First-principles data

Crystal & Space group & System & Theory & Remark & Result & experiment \\
\hline
AlNiB & Cmcm, No. 63 & - & DFT-PBE & - & cell volume per atom 10.8 Å³/atom & - \\
V3TeI7 & Cm, No. 8 & - & r2SCAN+U+rVV10 & - & magnetic moment per atom 0.55 μB/atom & - \\
colquiriite-type CrCaLiF6 & - & element: Li & DFT-r2SCAN & - & energy above the convex hull with all lithium removed 5 meV per atom & - \\
yttrium trihydroxide (Y(OH)3) & R3c, No. 161 & - & DFT-PBE & - & cell volume per atom 11.5 Å³/atom & Y(OH)3 (P63/m): volume 8.59 Å³/atom (diffraction) \\
delafossite palladium cobalt oxide & - & - & DFT-PBE & - & modulus of rigidity 86 GPa; E-modulus 225 GPa & - \\
V2OCl2 & Fddd, No. 70 & - & r2SCAN+U & - & max. AM spin splitting 0.45 eV; mean altermagnetic band splitting 0.096 eV; E(lowest non-altermagnetic order) − E(lowest altermagnetic order) 29.7 meV per magnetic atom & - \\
CoHf3B3 & Cmcm, No. 63 & - & DFT-r2SCAN & - & magnetic moment per atom 0.00 μB/atom & - \\
Ta2Hf4O13 & C2, No. 5 & - & DFT-HSE06 & - & calculated minimum direct band gap 4.95 eV; ρ_calc 10.58 g/cc; decomposition energy ΔE_d (compound minus competing phases) 23 meV per atom & - \\
manganic oxide (Mn2O3) & C2/c, No. 15 & - & r2SCAN+U & - & current spin polarization along the optimal direction 0.0 %; max. AM spin splitting 0.00 eV; mean altermagnetic band splitting 0.000 eV; E(lowest non-altermagnetic order) − E(lowest altermagnetic order) -45.5 meV per magnetic atom & - \\
Pt3IrEu4 & Pmm2, No. 25 & - & DFT-r2SCAN & - & ρ_calc 12.03 g/cc; decomposition energy ΔE_d (compound minus competing phases) 78 meV per atom; cohesion energy 4.96 eV per atom; DOS at the Fermi level 1.47 per eV per atom & - \\
Mn2Zr & P63/mmc, No. 194 & - & DFT-r2SCAN & - & ρ_calc 6.70 g/cc; decomposition energy ΔE_d (compound minus competing phases) -81 meV per atom; cohesion energy 4.22 eV per atom; DOS at the Fermi level 0.49 per eV per atom & - \\
K2CeGa6 & R-3m & - & DFT-r2SCAN & - & largest local moment 1.10 μ_B; magnitude of the spin polarization at the Fermi level 0.0 % & - \\
C4N4Te4 & C2/m & - & HSE06+D3 & - & calculated band gap 1.44 eV & - \\
manganic chloride (MnCl3) & C2/c, No. 15 & - & r2SCAN+U+rVV10 & the magnetic order is undecided & largest local moment 3.87 μ_B; volume magnetization μ_0M 0.54 T; magnitude of the spin polarization at the Fermi level 100 %; energy advantage of parallel spin alignment over the best alternative arrangement 2.4 meV per magnetic atom & - \\
SnNi2Sr5 & I4/mcm, No. 140 & - & DFT-r2SCAN & - & cell volume per atom 32.6 Å³/atom & - \\
K10Pd5Cl24 & P4/mmm & - & HSEsol & - & magnetic moment per atom 0.00 μB/atom & - \\
PbBa2 & Pnma, No. 62 & - & DFT-HSE06 & - & calculated minimum direct band gap 0.38 eV & - \\
trinickel tellurate (Ni3TeO6) & R3, No. 146 & - & r2SCANh & - & largest local moment 1.69 μ_B; volume magnetization μ_0M 0.00 T; energy advantage of parallel spin alignment over the best alternative arrangement -10 meV per magnetic atom & ordered moment 2.03 μB (for Ni, neutron powder diffraction) \\
Al2Ni4Zr2ScSi2 & Immm, No. 71 & - & DFT-PBE & - & bulk modulus K 141 GPa & - \\
lithium hexafluoroniobate (LiNbF6) & C2/m, No. 12 & - & DFT-r2SCAN & - & formation energy from the elements -3.38 eV per atom & - \\
RbSbAsF7 & P21, No. 4 & - & DFT-HSE06 & - & calculated band gap 5.94 eV & - \\
α-quartz silicon(IV) oxide & - & - & DFT (LDA) & - & cell volume per atom 12.2 Å³/atom & volume 12.57 Å³/atom (diffraction) \\
Zr2CH2 & P-3m1, No. 164 & - & DFT-PBE & - & calculated band gap 0.00 eV & - \\
TaMnO4 & P-1, No. 2 & - & r2SCAN+U & - & ρ_calc 7.51 g/cc; decomposition energy ΔE_d (compound minus competing phases) -10 meV per atom & - \\
V2O3F4 & P1, No. 1 & - & r2SCAN+U & - & calculated band gap 2.72 eV & - \\
Rh3MnSi2 & P21/m, No. 11 & - & DFT-r2SCAN & - & bulk modulus K 190 GPa & - \\
Cd3Tl2Te4 & P-3m1, No. 164 & - & r2SCAN+rVV10 & - & bulk modulus K 29 GPa & - \\
MnLiF4 & P21/c, No. 14 & - & a test of r2SCAN's magnetic order (no splitting calculated) & - & mean AM spin splitting at the HSE06 level 0.000 eV & - \\
CrSrO2 & Amm2, No. 38 & - & DFT-r2SCAN & - & largest local moment 2.76 μ_B; volume magnetization μ_0M 0.00 T; energy advantage of parallel spin alignment over the best alternative arrangement -282 meV per magnetic atom & - \\
Ho5O5Br3Cl2 & P4/n, No. 85 & - & DFT-r2SCAN & - & cell volume per atom 21.6 Å³/atom & - \\
KCu2O4 & Fmmm & - & DFT-r2SCAN & - & ρ_calc 3.57 g/cc; cohesion energy 3.62 eV per atom; DOS at the Fermi level 0.38 per eV per atom & - \\
Be2SrN2 & I4/mcm, No. 140 & - & PBE0 & - & E_g^PBE0 3.78 eV & - \\